Computed values

Q: What does PBE give for GaAl6As7 in R3m (under +3.38% shear between [0001] and [1-100])?
A: The reciprocal of the direction-averaged inverse hole effective mass is 0.204 m_0, the E_strained − E_unstrained is 3.036 meV atom⁻¹ and the shear stress is 1.233 GPa.

Task: estimate the SevenNet-0 (machine-learned potential) result for Hf3Pd2Si3 in Cmcm.
Answer: volume per atom 16.8 Å³/atom

Q: What does SCAN give for a sheet of SnGeHf2O6 (remark: doubtful)?
A: The ionization potential (IP) is 6.24 eV.

Q: What does LDA give for AlCu2InO4 in C2/m?
A: The formation energy per atom is -1.76 eV atom⁻¹.

Task: estimate the PBE result for Ba3B2As4 in P212121.
Answer: reciprocal of the direction-averaged inverse hole effective mass 1.337 m_0

As measured, unstrained NiMnSb (F-43m) has a volume of 17.35 Å³/atom (diffraction).
Task: estimate the PBE result for C1b NiMnSb (+2.4% [001] uniaxial strain).
Answer: volume per atom 17.3 Å³/atom

Task: estimate the PBEsol result for AgAlMo2O8 in P2/c.
Answer: volume per atom 11.2 Å³/atom

Q: What does SevenNet-0 (machine-learned potential) give for Sr3BPO3 in P63/mmc (keeping the Ba3BPO3 lattice)?
A: The bulk modulus K is 30 GPa.

Q: What does PET-OMAD-S (machine-learned potential) give for ZrTiSiGe in Pm (remark: without LO-TO splitting)?
A: The highest Γ-point phonon frequency is 372 cm⁻¹.

In experiments on Rb2PtC2 (P-3m1), the volume is 26.08 Å³/atom (diffraction).
Q: What does AM05 give for Rb2PtC2 in P-3m1?
A: The volume per atom is 26.4 Å³/atom.

Task: estimate the HSE06 result for lithium orthogermanate in Cmcm.
Answer: theoretical bandgap 6.13 eV

Task: estimate the PBE+D3(BJ) result for ZrMoS4 in P-6m2.
Answer: lattice constant a 3.335 angstrom, cell parameter along the c axis 12.00 angstrom, D_calc 4.532 g/cm^3 and avg. NN distance rNN 2.483 angstrom

Task: estimate the PBEsol result for VTa2NbO8 in Cmmm ((010) biaxial strain, ε = -2%).
Answer: net magnetization 0.24 μ_B/atom

Experimentally, WSi2 (I4/mmm) has a shear modulus of 204 GPa and a Young's modulus of 468 GPa.
Task: estimate the PBE result for hexagonal tungsten silicide in P6222.
Answer: Voigt–Reuss–Hill shear modulus 147.5 GPa, polycrystalline Young's modulus (Hill) 361.9 GPa, elastic stiffness coefficient c11 423.4 GPa, elastic stiffness coefficient c12 79.06 GPa, elastic stiffness coefficient c13 143.1 GPa and elastic stiffness coefficient c33 411.9 GPa

Task: estimate the LDA result for ZrNbO4 in P-4m2.
Answer: formation energy per atom -3.29 eV atom⁻¹

As measured, KNdTe2 (R-3m) has a volume of 36.97 Å³/atom (diffraction).
Task: estimate the SevenNet-l3i5 (machine-learned potential) result for KNdTe2 in R-3m.
Answer: volume per atom 38.2 Å³/atom